Computed values

r2SCAN run on Sr₃Si₂As₄ (No. 15) finished: lowest zone-center optical phonon frequency (negative if imaginary) = 58.26 cm⁻¹
SevenNet-l3i5 (machine-learned potential) run on ZrHf3O8 (Cm) finished: V/N = 14.9 Å³ per atom
MACE-MPA-0 (machine-learned potential) run on Al₃B₃N₅As (No. 8) finished: E_f = -0.67 eV/atom
GW (G0W0 from PBE) run on tin silicide SnSi₃ (No. 115), -1% biaxial strain in the (110) plane finished: calculated bandgap energy = 0.58 eV
HSE06@PBE run on InAlPAs (R3m), +3% biaxial strain in the (0001) plane finished: calculated bandgap energy = 1.40 eV
r2SCAN run on barium lanthanum niobium oxide Ba₂LaNbO₆ (No. 12), -2.4% biaxial strain in the (001) plane finished: calculated lowest direct bandgap = 3.750 eV
BLYP run on molybdenum disulfide, two-dimensional (2D) nanosheet finished: electron affinity (EA) = 4.34 eV
PBE run on BaPbOS (No. 160) (remark: doubtful) finished: mh* (harmonic average over directions) = 0.948 m₀
PBE run on barium bismuth arsenide Ba₄BiAs (No. 63), +2.25% biaxial strain in the (100) plane (remark: doubtful) finished: strain energy = 7.100 meV atom⁻¹
r2SCAN run on Ge₃Si₃N₈ (No. 9), +1.5% biaxial strain in the (001) plane (remark: doubtful) finished: mh* (harmonic average over directions) = 1.428 m₀
PBEsol run on alpha-cristobalite SiO2 (P41212) finished: lowest zone-center optical phonon frequency (negative if imaginary) = 45.15 cm⁻¹, average ε∞ = 2.254, long-wavelength index of refraction (isotropic average) = 1.501, birefringence n∥ − n⊥ relative to the optic axis = -0.004 [expt.: electronic permittivity = 2.211 (in the basal plane), refractive index = 1.49 (cristobalite, at 589 nm, single listed index), size of the birefringence = 0.003 (β-cristobalite (low), at 589 nm)]
HSE06 run on epsilon-iron monosilicide (remark: doubtful: the step to a band edge, which was taken from another method's bands, may not hold here) finished: calculated bandgap energy = 1.43 eV [expt.: band gap = 0.06 eV (B20 cubic chiral, single crystal, electrical resistivity)]
PBEsol run on intermetallic MnCoNi₆ (No. 166), at 8 GPa finished: ΔV/V0 = -3.545 %
LDA run on Sn3Si3C4Ge2 (P3m1), at 5 GPa finished: density of states within about 0.4 eV of the Fermi energy = 0.143 states/eV per atom
r2SCAN run on tungsten molybdenum oxide WMoO₆ (No. 65) finished: calculated lowest direct bandgap = 0.535 eV
PBE run on copper manganese gallium selenide Cu₂MnGaSe₄ (No. 82), -0.8% biaxial strain in the (001) plane finished: out-of-plane strain normal to (001) = 1.040 %
AM05 run on SiGe (R-3m) finished: E_f = 0.02 eV/atom
LAK run on HfGeSi₂O₈ (No. 119), -1% biaxial strain in the (001) plane finished: mh* (harmonic average over directions) = 1.975 m₀
MEAM (force field) run on rock-salt titanium nitride, +0.75% biaxial strain in the (110) plane finished: V/N = 9.6 Å³ per atom [expt.: unstrained TiN (Fm-3m): volume = 9.51 Å³/atom (diffraction)]
PET-MAD-S 1.6 (machine-learned potential) run on SnCdSeTe (No. 123) finished: lowest zone-center optical phonon frequency (negative if imaginary) = -65.68 cm⁻¹
PBEsol run on barium zirconium titanium oxide Ba₃ZrTi₂O₉ (No. 123), -2.4% biaxial strain in the (001) plane finished: out-of-plane strain normal to (001) = 1.562 %
HSEsol run on Ba₂Mn₂As₂O (No. 194) (remark: not the ground state) finished: total magnetic moment per atom = 1.43 μ_B/atom
PBE run on barium iron cobalt arsenide BaFeCoAs₂ (No. 119), +2% biaxial strain in the (001) plane finished: calculated bandgap energy = 0.00 eV
PBE run on hafnium vanadium silicide HfV₃Si₄ (No. 6) finished: ρ = 6.407 g/cm^3, mean NN distance = 2.471 Å, cell length a = 4.933 Å, b = 3.698 Å, unit-cell parameter c = 6.306 Å, lattice parameter β (conventional cell) = 91.44 °
PBEsol run on InGaNSb (No. 160), +1% biaxial strain in the (0001) plane finished: cell length a = 3.910 Å, unit-cell parameter c = 19.59 Å, ρ = 6.152 g/cm^3, mean NN distance = 2.187 Å, smallest first-neighbour distance of nitrogen = 1.932 Å, first-shell N bond distance (max.) = 1.932 Å
PET-OMAD-S+D3(BJ) (machine-learned potential) run on t-tellurium, +0.8% uniaxial strain along [11-20] (remark: doubtful) finished: V/N = 29.7 Å³ per atom [expt.: unstrained Te (P3221): volume = 33.77 Å³/atom (diffraction)]
r2SCAN+rVV10 run on hafnium platinum selenide HfPt₂Se₆ (No. 164) (remark: doubtful: it includes the strain energy of another functional's geometry) finished: E_f = -0.80 eV/atom
LDA run on manganese gold phosphide MnAuP (No. 189) (remark: doubtful: it includes the strain energy of another functional's geometry) finished: E_f = 0.27 eV/atom
PBE run on Ga₂TeS (No. 123), at 4 GPa finished: density of states within about 0.2 eV of the Fermi energy = 0.302 states/eV per atom, mean magnitude of the group velocity on the Fermi surface = 9.689 10⁵ m/s
PET-MAD-S 1.6 (machine-learned potential) run on hafnium zirconium vanadium nitride HfZrVN₃ (No. 156) finished: V/N = 10.8 Å³ per atom
r2SCAN+rVV10 run on arsenic trisulfide (No. 12) finished: lowest zone-center optical phonon frequency (negative if imaginary) = 58.59 cm⁻¹
PBEsol run on beta-GaAlO₃ (No. 12), -1.5% uniaxial strain along [010] finished: me* = 0.30 m₀